Compound; Symmetry; Case; Theory; Remark; Result; expt.
Ta5Nb4; Fmmm, #69; uniaxial strain ∥ [010]: -0.75%; DFT (r2SCAN); -; "lattice parameter a 4.681 angstrom; lattice parameter b 9.841 angstrom; cell parameter along the c axis 14.07 angstrom; theoretical density 13.08 g/cc; avg. NN distance rNN 2.842 angstrom; minimum distance from Ta to its nearest neighbors 2.842 angstrom"; -
C24H12B2N4S4; P-1, #2; external pressure of 1 GPa; r2SCAN+D3(BJ); -; "lattice parameter a 7.670 angstrom; lattice parameter b 8.136 angstrom; cell parameter along the c axis 9.356 angstrom; theoretical density 1.614 g/cc; avg. NN distance rNN 1.231 angstrom; minimum distance from C to its nearest neighbors 1.080 angstrom"; C24H12B2N4S4 (P-1): a = 7.803, b = 7.855, c = 9.867 Å (173 K, X-ray diffraction, on the paper's own axes)
CoNiCu3Al5; P4mm; -; DFT-PBEsol; -; "lattice parameter a 2.899 angstrom; cell parameter along the c axis 14.63 angstrom; theoretical density 5.986 g/cc; avg. NN distance rNN 2.498 angstrom"; -
ζ′-Au5Sn; -; -; DFT (r2SCAN); -; "lattice parameter a 5.132 angstrom; cell parameter along the c axis 14.53 angstrom; theoretical density 16.59 g/cc; avg. NN distance rNN 2.932 angstrom"; a = 5.092, c = 14.333 Å (diffraction), density = 17.08 g/cm³ (ζ', hcp)
Hf4N; Cmce; -; DFT (r2SCAN); -; "lattice parameter a 6.368 angstrom; lattice parameter b 11.24 angstrom; cell parameter along the c axis 5.142 angstrom; theoretical density 13.13 g/cc; avg. NN distance rNN 2.217 angstrom; minimum distance from N to its nearest neighbors 2.212 angstrom"; -
Ti2Fe2In; P4/mbm, #127; -; DFT-PBEsol; -; "lattice parameter a 6.924 angstrom; cell parameter along the c axis 3.052 angstrom; theoretical density 7.314 g/cc; avg. NN distance rNN 2.464 angstrom"; -
Hf3SSeTe4; P3m1; at 6 GPa; r2SCAN+D3(BJ); -; "lattice parameter a 3.730 angstrom; cell parameter along the c axis 18.41 angstrom; theoretical density 8.658 g/cc; avg. NN distance rNN 2.710 angstrom; minimum distance from S to its nearest neighbors 2.513 angstrom; maximum distance from S to its first-shell neighbors 2.513 angstrom"; -
K2SiAsP; Ima2, #46; uniaxial strain ∥ [001]: -1.6%; hybrid DFT (HSE06); -; "lattice parameter a 6.242 angstrom; lattice parameter b 13.23 angstrom; cell parameter along the c axis 6.867 angstrom; theoretical density 2.486 g/cc; avg. NN distance rNN 2.727 angstrom; minimum distance from As to its nearest neighbors 2.371 angstrom"; -
Mn2Ga2Si; P-3m1, #164; (0001) biaxial strain, ε = -1%; DFT-PBEsol; -; "lattice parameter a 3.957 angstrom; cell parameter along the c axis 4.998 angstrom; theoretical density 6.796 g/cc; avg. NN distance rNN 2.398 angstrom; minimum distance from Si to its nearest neighbors 2.354 angstrom; maximum distance from Si to its first-shell neighbors 2.354 angstrom"; -
Mg2HgZnS4; Cm, #8; (010) biaxial strain, ε = -3%; hybrid DFT (HSE06); -; "lattice parameter a 12.82 angstrom; lattice parameter b 4.116 angstrom; cell parameter along the c axis 6.759 angstrom; theoretical density 4.185 g/cc; avg. NN distance rNN 2.386 angstrom; minimum distance from Zn to its nearest neighbors 2.317 angstrom"; -
C3H5N9; P-1, #2; (001) biaxial strain, ε = +3%; HSE06+D3; -; "lattice parameter a 5.035 angstrom; lattice parameter b 6.057 angstrom; cell parameter along the c axis 11.77 angstrom; theoretical density 1.608 g/cc; avg. NN distance rNN 1.185 angstrom; minimum distance from N to its nearest neighbors 1.014 angstrom"; -
alpha-Na2CO3; -; (0001) biaxial strain, ε = -1.5%; hybrid DFT (HSE06); -; "lattice parameter a 5.140 angstrom; cell parameter along the c axis 6.382 angstrom; theoretical density 2.411 g/cc; avg. NN distance rNN 1.669 angstrom; minimum distance from Na to its nearest neighbors 2.323 angstrom; maximum distance from Na to its first-shell neighbors 2.578 angstrom"; "unstrained Na2CO3 (C2/m): density = 2532 kg/m³ (293 K); unstrained Na2CO3 (α, Na2SO4(I) type, P63/mmc): a = 5.22, c = 6.75 Å (high-temperature hexagonal phase)"
CoPtCu5; R3m; -; DFT (r2SCAN); -; "lattice parameter a 2.591 angstrom; cell parameter along the c axis 44.01 angstrom; theoretical density 11.13 g/cc; avg. NN distance rNN 2.532 angstrom; minimum distance from Co to its nearest neighbors 2.541 angstrom; maximum distance from Co to its first-shell neighbors 2.591 angstrom"; -
Hf4TiSe5Te5; P3m1, #156; -; r2SCAN+rVV10; -; "lattice parameter a 3.816 angstrom; cell parameter along the c axis 32.53 angstrom; theoretical density 7.264 g/cc; avg. NN distance rNN 2.730 angstrom; minimum distance from Se to its nearest neighbors 2.571 angstrom; maximum distance from Se to its first-shell neighbors 2.682 angstrom"; -
MnFe3Co3Pt; P4mm, #99; -; DFT-PBEsol; not the ground state; "lattice parameter a 3.574 angstrom; cell parameter along the c axis 7.273 angstrom; theoretical density 10.62 g/cc; avg. NN distance rNN 2.463 angstrom; minimum distance from Mn to its nearest neighbors 2.529 angstrom; maximum distance from Mn to its first-shell neighbors 2.724 angstrom"; -
Be2SnSiP4; I-4, #82; -; DFT (r2SCAN); -; "lattice parameter a 5.260 angstrom; cell parameter along the c axis 10.54 angstrom; theoretical density 3.288 g/cc; avg. NN distance rNN 2.230 angstrom"; -
fluorite-type PtSn2; -; -; DFT (r2SCAN); -; "lattice parameter a 6.484 angstrom; theoretical density 10.54 g/cc; avg. NN distance rNN 2.808 angstrom; minimum distance from Pt to its nearest neighbors 2.808 angstrom; maximum distance from Pt to its first-shell neighbors 2.808 angstrom"; a = 6.41 Å (fluorite type)
HfZrTi6Mn4; I4/mmm; at 5 GPa; DFT (r2SCAN); -; "lattice parameter a 4.222 angstrom; cell parameter along the c axis 19.98 angstrom; theoretical density 7.242 g/cc; avg. NN distance rNN 2.589 angstrom; minimum distance from Mn to its nearest neighbors 2.489 angstrom; maximum distance from Mn to its first-shell neighbors 2.593 angstrom"; -
NaTaO3; Cmcm, #63; -; DFT-PBEsol; -; "lattice parameter a 7.738 angstrom; lattice parameter b 7.818 angstrom; cell parameter along the c axis 7.828 angstrom; theoretical density 7.067 g/cc; avg. NN distance rNN 2.078 angstrom"; NaTaO3 (Pnma): density = 7.127 g/cm³ (single crystal)
Ni3Te2; Cmcm, #63; -; DFT (r2SCAN); -; "lattice parameter a 3.749 angstrom; lattice parameter b 12.32 angstrom; cell parameter along the c axis 7.071 angstrom; theoretical density 8.771 g/cc; avg. NN distance rNN 2.542 angstrom"; -
RbKC2O2; Cmcm, #63; uniaxial strain ∥ [010]: -3%; hybrid DFT (HSE06); -; "lattice parameter a 5.792 angstrom; lattice parameter b 12.58 angstrom; cell parameter along the c axis 5.784 angstrom; theoretical density 2.847 g/cc; avg. NN distance rNN 1.713 angstrom; minimum distance from O to its nearest neighbors 1.293 angstrom"; -
Pb3Hg2S4Se; R3m, #160; -; DFT-PBEsol; -; "lattice parameter a 4.088 angstrom; cell parameter along the c axis 49.58 angstrom; theoretical density 8.539 g/cc; avg. NN distance rNN 2.861 angstrom"; -
Ni6IrCo; P4/mmm, #123; -; DFT-PBEsol; -; "lattice parameter a 4.995 angstrom; cell parameter along the c axis 3.511 angstrom; theoretical density 11.44 g/cc; avg. NN distance rNN 2.464 angstrom"; -
MnAl; P4/mmm, #123; -; DFT-PBEsol; -; "lattice parameter a 2.732 angstrom; cell parameter along the c axis 3.415 angstrom; theoretical density 5.335 g/cc; avg. NN distance rNN 2.579 angstrom; minimum distance from Mn to its nearest neighbors 2.579 angstrom; maximum distance from Mn to its first-shell neighbors 2.732 angstrom"; "a = 2.77, c = 3.54 Å (τ, tetragonally distorted CsCl type); MnAl (τ (L1_0), P4/mmm): density = 5.2 g/cm³"
Sn2SiSSe5; P3m1, #156; -; r2SCAN+rVV10; -; "lattice parameter a 3.681 angstrom; cell parameter along the c axis 18.53 angstrom; theoretical density 5.288 g/cc; avg. NN distance rNN 2.608 angstrom"; -
SnGe5Pb2; Pmm2, #25; uniaxial strain ∥ [001]: -2.25%; DFT (r2SCAN); -; "lattice parameter a 4.297 angstrom; lattice parameter b 8.733 angstrom; cell parameter along the c axis 6.059 angstrom; theoretical density 6.546 g/cc; avg. NN distance rNN 2.570 angstrom; minimum distance from Pb to its nearest neighbors 2.697 angstrom"; -
TaMoN2; P-3m1, #164; -; DFT (r2SCAN); -; "lattice parameter a 2.886 angstrom; cell parameter along the c axis 17.32 angstrom; theoretical density 12.16 g/cc; avg. NN distance rNN 2.195 angstrom"; -
Be2Si2P3As; C2, #5; -; hybrid DFT (HSE06); -; "lattice parameter a 5.151 angstrom; lattice parameter b 5.157 angstrom; cell parameter along the c axis 6.294 angstrom; theoretical density 2.944 g/cc; avg. NN distance rNN 2.196 angstrom"; -
Ba2SrScO6; Fm-3m, #225; external pressure of 4 GPa; DFT (r2SCAN); -; "lattice parameter a 8.648 angstrom; theoretical density 5.168 g/cc; avg. NN distance rNN 2.262 angstrom; minimum distance from Sc to its nearest neighbors 2.029 angstrom; maximum distance from Sc to its first-shell neighbors 2.029 angstrom; dilatation ΔV/V -4.706 %"; -
TaNbCN; R-3m; +1.2% uniaxial strain along [0001]; DFT (r2SCAN); -; "lattice parameter a 3.139 angstrom; cell parameter along the c axis 31.27 angstrom; theoretical density 11.20 g/cc; avg. NN distance rNN 2.197 angstrom; minimum distance from Ta to its nearest neighbors 2.151 angstrom; maximum distance from Ta to its first-shell neighbors 2.303 angstrom"; -
Ti4N3; I4/mmm, #139; -; DFT (r2SCAN); -; "lattice parameter a 4.215 angstrom; cell parameter along the c axis 8.513 angstrom; theoretical density 5.128 g/cc; avg. NN distance rNN 2.064 angstrom"; -
Mo4AlGeC2; P-6m2, #187; -; DFT (r2SCAN); -; "lattice parameter a 3.072 angstrom; cell parameter along the c axis 12.99 angstrom; theoretical density 7.936 g/cc; avg. NN distance rNN 2.272 angstrom; minimum distance from Mo to its nearest neighbors 2.111 angstrom; maximum distance from Mo to its first-shell neighbors 2.128 angstrom"; -